Computed values

We ran MACE-MPA-0+D3(BJ) (machine-learned potential) on the yttrium strontium titanium oxide Y2SrTiO6 in R32 and found that its formation energy is -3.2 eV/atom.
We ran PBE+D3 on CuSbSe2 in R3m (remark: doubtful: it includes the strain energy of another functional's geometry) and found that its formation energy is 0.0 eV/atom. Experimentally, CuSbSe2 (Pnma) has a formation enthalpy of -98.4 kJ/mol (at 298 K, by electromotive force measurements).
When the magnesium zirconium tantalum oxide MgZrTa2O8 in Cm is calculated with SevenNet-0+D3(BJ) (machine-learned potential), the formation energy is -2.9 eV/atom.
When Pb3SSe2 in I4/mmm is calculated with DFT (PBEsol), the formation energy is -0.5 eV/atom.
We ran DFT (PBEsol) on the manganese iron arsenide MnFeAs in P-62m and found that its formation energy is -0.2 eV/atom.
We ran r2SCAN+rVV10 on HfC in P3m1 (remark: doubtful: it includes the strain energy of another functional's geometry) and found that its formation energy is 0.3 eV/atom. Measurements on HfC (Fm-3m) find a formation enthalpy of -230.1 kJ/mol (298 K).
We ran SevenNet-l3i5 (machine-learned potential) on RbKCd2F6 in P4/mmm and found that its formation energy is -2.5 eV/atom.
We ran PET-MAD-S 1.6 (machine-learned potential) on a sheet of Ta2W2MoS10 and found that its formation energy is -1.1 eV/atom.
We ran revTPSS on Ge2InSbSe5 in R3m (remark: doubtful: it includes the strain energy of another functional's geometry) and found that its formation energy is -0.3 eV/atom.
We ran PET-MAD-S 1.6 (machine-learned potential) on SnSi3C2Ge2 in Cmm2 (remark: doubtful: it relaxed to a cell whose proportions differ from the given one's by over 8%) and found that its formation energy is 0.4 eV/atom.
When the hafnium tantalum niobium carbide Hf2Ta3NbC6 in Pm is calculated with DFT-LDA (remark: doubtful: it includes the strain energy of another functional's geometry), the formation energy is -0.8 eV/atom.
We ran DFT (PBEsol) on NbSi6C7 in R3m and found that its formation energy is -0.1 eV/atom.
When the lutetium copper sulfide Lu2CuS4 in I4/mmm is calculated with MACE-MPA-0 (machine-learned potential), the formation energy is -1.2 eV/atom.
We ran DFT (PBEsol) on Th2N2S in I4/mmm and found that its formation energy is -1.9 eV/atom.
We ran SCAN on PtCoNi6 in P4/mmm (remark: doubtful: it includes the strain energy of another functional's geometry) and found that its formation energy is -0.1 eV/atom.
When the strontium barium rhodium oxide SrBaRhO4 in I4mm is calculated with MACE-MPA-0 (machine-learned potential), the formation energy is -2.1 eV/atom.
We ran DFT (PBE) on Cd2AsCl in P3m1 and found that its formation energy is -0.4 eV/atom.
When the titanium arsenide TiAs in F-43m is calculated with DFT-LDA (remark: doubtful: it includes the strain energy of another functional's geometry), the formation energy is -0.2 eV/atom. In the lab, TiAs (P63/mmc) shows a formation enthalpy of -35.8 kcal/mol (298 K).
We ran DFT (PBEsol) on the manganese telluride MnTe2 in Pa-3 and found that its formation energy is -0.1 eV/atom. In the lab, it shows a formation enthalpy of -125 kJ/mol (at 298 K, from electromotive forces at 300–450 K).
When HfSiO4 in Cmmm is calculated with LAK, the formation energy is -3.2 eV/atom. Measurements on HfSiO4 (I41/amd) find a formation enthalpy of -2050 kJ/mol (powder, 298 K, drop solution calorimetry).
We ran DFT (PBEsol) on the vanadium niobium carbide V3NbC4 in Cmmm (remark: doubtful: it includes the strain energy of another functional's geometry) and found that its formation energy is -0.5 eV/atom.
When MoPtS3Se in Pm is calculated with r2SCAN+rVV10 (remark: doubtful: it includes the strain energy of another functional's geometry), the formation energy is -0.3 eV/atom.
We ran DFT (PBEsol) on the barium aluminum hafnium oxide BaAl2HfO6 in Imm2 (remark: doubtful: it includes the strain energy of another functional's geometry) and found that its formation energy is -3.1 eV/atom.
We ran MACE-MPA-0 (machine-learned potential) on intermetallic RuPtCu2Al8 in C222 and found that its formation energy is -0.4 eV/atom.
We ran MACE-MPA-0+D3(BJ) (machine-learned potential) on the tin zirconium titanium oxide Sn2ZrTiO6 in Pmm2 and found that its formation energy is -2.5 eV/atom.
When the hafnium aluminum carbide Hf5Al2C3 in R-3m is calculated with PET-OMAD-S (machine-learned potential), the formation energy is -0.8 eV/atom.
When the lithium lanthanum bromide LiLaBr4 in R-3m is calculated with PET-MAD-S 1.6+D3(BJ) (machine-learned potential), the formation energy is -1.9 eV/atom.
We ran SevenNet-0 (machine-learned potential) on intermetallic NbMoAl10 in R-3 and found that its formation energy is -0.3 eV/atom.
We ran SevenNet-l3i5 (machine-learned potential) on HInO2 in Pmn21 and found that its formation energy is -1.4 eV/atom.
We ran r2SCAN meta-GGA on orthorhombic perovskite PbBaO3 (remark: doubtful: it includes the strain energy of another functional's geometry) and found that its formation energy is -2.0 eV/atom.
We ran DFT (PBEsol) on Sn2GeSiSe8 in Cmm2 and found that its formation energy is -0.1 eV/atom.
When ordered Sn0.5Ge0.5O in P4/nmm is calculated with WC (remark: doubtful: it includes the strain energy of another functional's geometry), the formation energy is -1.2 eV/atom.